HgZnS2 (P3m1) (-1.5% uniaxial deformation along [11-20]) was studied in Stillinger-Weber (force field), where its lowest optical phonon frequency at Γ (imaginary shown as negative) equals 73.49 cm-1. tantalum mononitride (P63mc) was studied in r2SCAN, where its lowest optical phonon frequency at Γ (imaginary shown as negative) equals 87.06 cm-1. Within PBEsol, BaAgTeF (P4/nmm) is found to have a lowest optical phonon frequency at Γ (imaginary shown as negative) of 34.38 cm-1, a mean clamped-ion dielectric constant of 6.649 and a mean long-wavelength refractive index of 2.579. Within MACE-MPA-0 (machine-learned potential), SrSc2TiO6 (Pmc21) is found to have a lowest optical phonon frequency at Γ (imaginary shown as negative) of -132.7 cm-1. RhAl2 (Fm-3m) was studied in r2SCAN, where its lowest optical phonon frequency at Γ (imaginary shown as negative) equals 246.9 cm-1. ZrRuN2 (R-3m) (+3.6% shear strain between [0001] and [1-100]) was studied in PBEsol, where its lowest optical phonon frequency at Γ (imaginary shown as negative) equals 119.2 cm-1. Within PBEsol, AlGaN2 (P4/mmm) (+0.5% uniaxial strain along [110]) is found to have a lowest optical phonon frequency at Γ (imaginary shown as negative) of 216.5 cm-1 and a mean clamped-ion dielectric constant of 6.512. As measured, Al0.5Ga0.5N (alloy, P63mc) has an electronic permittivity of 4.4 (film, in the basal plane, infrared ellipsometry). TiCo2Ag (P4/mmm) was studied in MACE-MPA-0 (machine-learned potential), where its lowest optical phonon frequency at Γ (imaginary shown as negative) equals 113.9 cm-1. Within GFN1-xTB (tight binding), SiGe (Pmma) (+2.4% uniaxial deformation along [001]) is found to have a lowest optical phonon frequency at Γ (imaginary shown as negative) of 85.78 cm-1. Within r2SCAN, TiSi3O8 (C2/m) (lattice fixed to that of GeSi3O8) is found to have a lowest optical phonon frequency at Γ (imaginary shown as negative) of 152.8 cm-1, a mean clamped-ion dielectric constant of 4.145 and a mean long-wavelength refractive index of 2.036. K5AgS3 (P-62m) (lattice fixed to that of K5AgSe3) was studied in r2SCAN+rVV10, where its lowest optical phonon frequency at Γ (imaginary shown as negative) equals 43.26 cm-1. Within PBE, Ba2ZrTiO6 (Amm2) is found to have a lowest optical phonon frequency at Γ (imaginary shown as negative) of 81.79 cm-1, a mean clamped-ion dielectric constant of 5.078 and a mean long-wavelength refractive index of 2.253. InGa2N3 (I-4m2) (-2% biaxial strain in the (001) plane) was studied in GFN1-xTB (tight binding), where its lowest optical phonon frequency at Γ (imaginary shown as negative) equals 88.58 cm-1. Within PET-OMat-S (machine-learned potential), Ge3Hf3N8 (Pm) is found to have a lowest optical phonon frequency at Γ (imaginary shown as negative) of -99.51 cm-1. AgY2Ge2 (P4/mbm) was studied in PET-OMat-S (machine-learned potential), where its lowest optical phonon frequency at Γ (imaginary shown as negative) equals 46.65 cm-1. MnFe (P4/mmm) (-3% equibiaxial strain in (100)) was studied in LDA (remark: doubtful), where its lowest optical phonon frequency at Γ (imaginary shown as negative) equals 162.8 cm-1.